DFT results

- CdO in P63/m: DFT-HSE06 calculated minimum direct energy gap 1.494 eV [lab value: CdO (Fm-3m): smallest direct gap = 2.26 eV (polycrystal, optical, degenerate n-type, annealed at 900 C, Burstein shifted, photocurrent spectroscopy)]
- Sn3Ge4 in C2/m, (001) surface, 12.8 Å film, hydrogen-capped: DFT (LDA) calculated minimum direct energy gap 0.505 eV
- InSbTe3 in Pnma: HISS calculated minimum direct energy gap 1.329 eV, hole effective mass (harmonic mean over directions) 0.417 m_0
- CsRbTlBi, slab cut parallel to the (010) plane, thickness t ≈ 9 Å (ordered-cell indices), Na substitution at the outermost Rb sites: HISS+SOC (remark: doubtful: the gap is so narrow that the bands may be crossed or inverted) calculated minimum direct energy gap 0.370 eV
- AgSbS2 in P2/c, (010) surface, 11.4 Å film: DFT-r2SCAN calculated minimum direct energy gap 1.007 eV [lab value: bulk AgSbS2 (miargyrite, monoclinic, Cc): band gap = 1.72 eV (powder, diffuse reflectance spectroscopy)]
- CsYbS₂ in R3̄m, No. 166: DFT-r2SCAN (remark: 4f levels left out) calculated minimum direct energy gap 3.161 eV
- InSbS in C2/m, No. 12, 2D sheet, 4-layer stack: HSEsol calculated minimum direct energy gap 1.762 eV
- SnTeS₄ in P2/m, No. 10, 2D sheet, 2-layer stack: HSE12s calculated minimum direct energy gap 1.580 eV
- KCaAs in P4/nmm, (100) surface, 7.6 Å film: HSE03 calculated minimum direct energy gap 1.151 eV
- CsMgTlTe2 in C2/m, (010) surface, 9.4 Å film: DFT-HSE06 calculated minimum direct energy gap 2.533 eV
- Hg2Zn2S3Se in Cm, (010) surface, 8.0 Å film: DFT-HSE06 calculated minimum direct energy gap 2.370 eV
- LiO in Pnma, (110) surface, 7.9 Å film: DFT-PBEsol calculated minimum direct energy gap 2.166 eV [lab value: bulk LiO (P63/mmc): optical gap = 3.0 eV (powder, 295 K, UV/Vis diffuse reflectance)]
- ordered In₀.₆Al₀.₄P₀.₆Sb₀.₄ (010) in Cm, No. 8, t_film = 4.2 Å: HSEsol calculated minimum direct energy gap 2.405 eV
- AgCd₂AlO₄ (100) in I4̄2m, No. 121, t_film = 5.1 Å: HSE12s calculated minimum direct energy gap 2.258 eV
- Cu₂CdGeSTe₃ (010) in Cm, No. 8, t_film = 8.4 Å: DFT-HSE06 calculated minimum direct energy gap 1.583 eV
- ordered Cs₀.₅Li₀.₅CuBr₂ (100) in I222, No. 23, t_film = 9.8 Å: DFT-HSE06 calculated minimum direct energy gap 4.039 eV
- BaSrNCl (112̄0) in R3m, No. 160, t_film = 11.8 Å: DFT-HSE06 calculated minimum direct energy gap 1.694 eV
- tetragonal HfO₂ (100), t_film = 3.6 Å: DFT-PBEsol (remark: doubtful: the cells may differ in a second way, such as a distortion that only some of them made, so their differences needn't come from the stated change) calculated minimum direct energy gap 3.970 eV [lab value: bulk HfO2 (monoclinic, P21/c): smallest direct gap = 5.61 eV (powder, 300 K, diffuse reflectance)]
- K₂Pd₃Se₄ in Fmmm, No. 69: HISS calculated minimum direct energy gap 2.085 eV, hole effective mass (harmonic mean over directions) 0.936 m_0
- ordered Sn₀.₅Ge₀.₅O₂ (001) in C2/m, No. 12, t_film = 14.8 Å: DFT-HSE06 calculated minimum direct energy gap 4.210 eV
- ordered AlP₀.₈Sb₀.₂ in Cm, No. 8: HSE12s calculated minimum direct energy gap 1.363 eV, hole effective mass (harmonic mean over directions) 0.342 m_0
- TiMoGe₄, slab cut parallel to the (110) plane, ~8 Å thick, indexed on the ordered crystal's axes: DFT-r2SCAN (remark: doubtful: the gap is so narrow that the bands may be crossed or inverted) calculated minimum direct energy gap 0.097 eV
- ScGeBiTe₄ in R3m, No. 160: EV93 calculated minimum direct energy gap 0.815 eV
- ordered In₀.₆Ga₀.₄P (100) in Imm2, No. 44, t_film = 8.0 Å: DFT (LDA) calculated minimum direct energy gap 1.214 eV